compound & symmetry & case & method & remark & result & measured \\
\hline
scandium bismuth oxide ScBiO4 & P2/c, #13 & - & r²SCAN & - & average distance from Sc to its 8 nearest neighbors 2.402 Å & - \\
MgMoAu2 intermetallic & P4/mmm, #123 & - & v2-sregTM & - & electronic DOS in a window of about ±0.2 eV centered on the Fermi energy 0.509 states/eV per atom; Fermi-surface average of vF 5.570 10⁵ m/s & - \\
ZrO2 & P42/nmc & at 10 GPa & LDA & - & volume 10.2 Å³ per atom & ZrO2 (P42/nmc) at ambient pressure: volume = 11.13 Å³/atom (diffraction) \\
rutile GeO2 & - & -1% uniaxial strain along [110] & LDA & - & strain energy 1.339 meV/atom; uniaxial tensile stress (negative in compression) -4.743 GPa & - \\
Ag4IrCu & I422 & - & BEEF-vdW & - & volume 18.0 Å³ per atom & - \\
MoGa2Al & I4/mmm & - & PET-OMat-S (machine-learned potential) & without LO-TO splitting & maximum zone-center phonon frequency (no LO-TO splitting) 278 cm-1 & - \\
yavapaiite-type HfBaP2O8 & - & -1.5% uniaxial strain along [001] & GGA-PBEsol & - & volume 14.7 Å³ per atom & - \\
gold tin antimonide AuSnSb2 & Cmmm, #65 & at 1 GPa & HSE & without LO-TO splitting & maximum zone-center phonon frequency (no LO-TO splitting) 139 cm-1 & - \\
zinc indium tin phosphide ZnIn2SnP4 & I-42m, #121 & - & MACE-MPA-0 (machine-learned potential) & - & Hill shear modulus 29.11 GPa; modulus of elasticity (Hill average) 76.43 GPa; second-order elastic constant C11 92.07 GPa; second-order elastic constant C12 54.60 GPa; second-order elastic constant C13 56.40 GPa; second-order elastic constant C33 93.58 GPa & - \\
sodium telluride Na2Te & P4/nmm, #129 & - & SG4 & - & formation energy -0.80 eV per atom & Na2Te (Fm-3m): formation enthalpy = -343.2 kJ/mol \\
SrCa3Zn2 intermetallic & P4/mmm, #123 & - & PET-OMAD-S (machine-learned potential) & - & formation energy -0.14 eV per atom & - \\
Zn5S2Se2Te & R3m, #160 & - & r2SCAN+D3(BJ) & without LO-TO splitting & maximum zone-center phonon frequency (no LO-TO splitting) 336 cm-1 & - \\
Na3KSiCN4 & Cm, #8 & - & LDA & - & calculated electronic band gap 0.97 eV & - \\
Sn2ZrS3Te3 & P3m1 & - & optB86b-vdW & - & formation energy -0.63 eV per atom & - \\
zinc lead selenide ZnPb2Se3 & P-3m1, #164 & - & GGA-PBEsol & - & second-order elastic constant C33 91.81 GPa; second-order elastic constant C44 26.88 GPa; ν_VRH 0.382; longitudinal sound velocity vl (polycrystalline) 3.190 km s⁻¹; isotropic aggregate VS 1.396 km s⁻¹; Debye temperature from elastic constants 161.1 K & - \\
KNaS & Pnma & - & HSE & - & lowest zone-center optical phonon frequency (negative if imaginary) -85.67 cm-1 & - \\
trigonal BaSi2 & - & +1.5% biaxial strain in the (0001) plane, other dimensions held & WC & - & electronic DOS in a window of about ±0.2 eV centered on the Fermi energy 0.337 states/eV per atom; Fermi-surface average of vF 5.521 10⁵ m/s & - \\
scandium gallium nitride ScGa4N5 & I4/m, #87 & - & M05-2X & - & calculated direct band gap 6.426 eV & - \\
MnPt5 intermetallic & Cmmm, #65 & - & PBEsol+SOC & - & magnetization M 0.75 μB/atom & - \\
titanium silver boride TiAgB & Cmcm, #63 & - & HSE & - & formation energy -0.52 eV per atom & - \\
beta-Ga2O3 & C2/m, #12 & +2% uniaxial strain along [010] & GGA-PBEsol & - & volume 10.7 Å³ per atom & unstrained Ga2O3 (C2/m): volume = 10.44 Å³/atom (273 K, diffraction) \\
MoFr2OI5 & I4mm, #107 & - & HISS & not the ground state & conduction-band effective mass 1.21 m_0 & - \\
TiAg2In intermetallic & P2/m, #10 & on the lattice of ZrAg2In & LDA & - & electronic DOS in a window of about ±0.2 eV centered on the Fermi energy 0.719 states/eV per atom; Fermi-surface average of vF 3.437 10⁵ m/s & - \\
Ga2SeS & R3m & +0.5% uniaxial strain along [1-100] & LDA & - & strain energy 0.167 meV/atom; uniaxial tensile stress (negative in compression) 0.527 GPa & - \\